When AlBNP (P-6m2) (+2% uniaxial strain along [11-20], other dimensions held) is calculated with LDA (remark: doubtful: the gap is so narrow that the bands may be crossed or inverted), the calculated smallest direct gap is 0.428 eV.

When LiLaTi2O6 (I-42m) (at 6 GPa) is calculated with PBEsol0, the calculated smallest direct gap is 4.392 eV.

When Zr3Si3N8 (R3) (-0.5% uniaxial strain along [0001]) is calculated with PBE0@PBE, the calculated smallest direct gap is 4.473 eV.

When TaNbSb2 (Imm2) is calculated with PBEsol, the Hill shear modulus is 63.43 GPa, the aggregate Young's modulus Y (VRH) is 165.8 GPa, the isotropic Poisson ratio (VRH) is 0.307, the polycrystalline longitudinal sound velocity is 4.684 km s⁻¹, the v_t (polycrystal) is 2.472 km s⁻¹ and the Θ_D (elastic) is 299.7 K.

We ran r²SCAN on Mg4ZrSnO8 (P2/m) (+1.5% biaxial strain in the (001) plane) and found that its unit-cell parameter a is 5.216 angstrom, its lattice constant b is 3.138 angstrom, its c lattice constant is 9.817 angstrom, its mass per unit volume is 4.497 g/cm3, its average nearest-neighbor distance is 2.039 angstrom and its minimum first-shell coordination distance d_min of Mg is 2.009 angstrom.

We ran r²SCAN on Zr2TiPtSi4 (Pm) (-3% biaxial strain in the (001) plane) and found that its average volume per atom is 16 A^3/atom.

We ran PET-MAD-S 1.6 (machine-learned potential) on Sc2InYN4 (P2/m) and found that its frequency of the lowest Γ-point optical mode (negative values denote imaginary frequencies) is 124.0 cm⁻¹.

We ran SevenNet-0 (machine-learned potential) on CuMnSb (I-4m2) (+3% uniaxial strain along [110], other dimensions held) and found that its strain energy per atom is 5.171 meV/atom and its σ_uniaxial (tensile > 0) is 2.861 GPa.

We ran LDA on SnSi2CGe2 (P3m1) and found that its electronic DOS in a window of about ±0.2 eV centered on the Fermi energy is 0.287 states/eV per atom.

We ran PBEsol on MnCoAsBr (P3m1) (at 4 GPa) and found that its unit-cell parameter a is 3.414 angstrom, its c lattice constant is 6.076 angstrom, its mass per unit volume is 7.274 g/cm3 and its average nearest-neighbor distance is 2.406 angstrom.

We ran MACE-MPA-0 (machine-learned potential) on Pb2CuO2Br (R-3m) and found that its ΔE_f is -1.0 eV atom⁻¹.

When ordered Ge0.75Si0.25 (P3m1) (-1.5% uniaxial strain along [0001], other dimensions held) is calculated with Tersoff (force field), the strain energy per atom is 2.693 meV/atom and the σ_uniaxial (tensile > 0) is -2.650 GPa.

In experiments on RuAs2 (Pnnm), the density is 8.25 g/cm³ (marcasite, from X-ray cell) and a = 5.41, b = 6.17 Å (on the paper's own axes). We ran PBE on marcasite-type RuAs2 (Pnnm) and found that its mass per unit volume is 8.086 g/cm3, its average nearest-neighbor distance is 2.465 angstrom, its unit-cell parameter a is 5.486 angstrom, its lattice constant b is 6.241 angstrom, its c lattice constant is 3.010 angstrom and its average Ru-site bond length (6 nearest neighbors) is 2.486 angstrom.

When Sn3SSe2 (I4/mmm) is calculated with optB88-vdW, the average volume per atom is 28 A^3/atom.

When ordered AlP0.25As0.75 (P3m1) is calculated with PBE, the C13 is 33.57 GPa, the C33 is 147.7 GPa, the C44 is 33.03 GPa, the isotropic Poisson ratio (VRH) is 0.261, the H_V (empirical estimate) is 6.071 GPa and the polycrystalline longitudinal sound velocity is 6.136 km s⁻¹.

We ran HSE06 on BaZn2PAs (P4mm) and found that its calculated VBM–CBM gap is 0.6 eV.